Computed values

With DFT (r2SCAN), we obtain for SrMoF6 [P312] (-0.8% biaxial strain in the (11-20) plane) an average volume per atom of 16.8 Å3/atom.
Calculations on HfRePtSe6 [#156] (on the lattice of HfZrPtSe6) with DFT-PBEsol yield a magnetic moment of 0.10 Bohr magnetons per atom.
Calculations on Ga4Al2P5Sb [#156] with DFT-PBEsol yield a bulk elastic modulus of 76 GPa.
Calculations on MgTlI3 [#11] with r²SCAN+rVV10 yield a directionally averaged hole effective mass (harmonic mean) of 0.531 m_e and a highest zone-center phonon frequency of the computed cell of 231.0 cm⁻¹.
Calculations on InAl3P3As [#38] (at 2 GPa) with DFT (r2SCAN) yield a cell parameter a of 3.941 angstrom, a lattice constant b of 7.915 angstrom, a lattice constant c of 11.16 angstrom, a ρ of 3.470 g/cc, an average distance from each atom to its closest neighbor of 2.394 angstrom and a shortest center-to-vertex distance in the As coordination polyhedron of 2.395 angstrom.
With DFT-PBEsol, we obtain for TeSe2 [#92] (remark: doubtful) a one-third of the trace of the high-frequency dielectric tensor of 25.07 and a directionally averaged long-wavelength refractive index of 5.007.
With DFT-PBEsol, we obtain for AgAuC2N2S2 [Pmn21] an E_form of 0.37 eV atom⁻¹.
Calculations on In3GaN4 [#215] with HISS yield a calculated lowest direct bandgap of 1.780 eV.
With MS-PBEl, we obtain for CuGaSTe [#24] an average volume per atom of 23.0 Å3/atom.
Calculations on Si [#12] (at 0.5 GPa) with DFT-PBEsol yield an average volume per atom of 20.7 Å3/atom. Experimentally, Si (Fd-3m) at ambient pressure has a volume of 20.02 Å³/atom (298 K, diffraction).
Calculations on NaYOsH6 [#216] (at 12 GPa) with DFT (LDA) yield a calculated lowest direct bandgap of 2.919 eV.
With OFR2, we obtain for Ba2SrSc [#99] an E_form of 0.23 eV atom⁻¹.
With DFT-PBEsol, we obtain for ZrTi3Se8 [Cm] a bulk elastic modulus of 70 GPa.
Calculations on PbO2 [#87] (-1.5% uniaxial strain along [110]) with hybrid DFT (HSE06) yield a lowest optical-branch frequency at the BZ center (negative for an imaginary mode) of 49.72 cm⁻¹.
Calculations on L21 TiCu2Al (+3% uniaxial strain along [110]) with EAM (force field) yield a strain energy of -1.048 meV atom⁻¹ and a uniaxial stress (tension positive) of 0.003 GPa.
Calculations on ZrTaWMo [#6] with DFT (r2SCAN) yield a ρ of 13.00 g/cc, an average distance from each atom to its closest neighbor of 2.767 angstrom, a cell parameter a of 2.911 angstrom, a lattice constant b of 4.548 angstrom, a lattice constant c of 5.426 angstrom and a conventional-cell β of 101.0 °.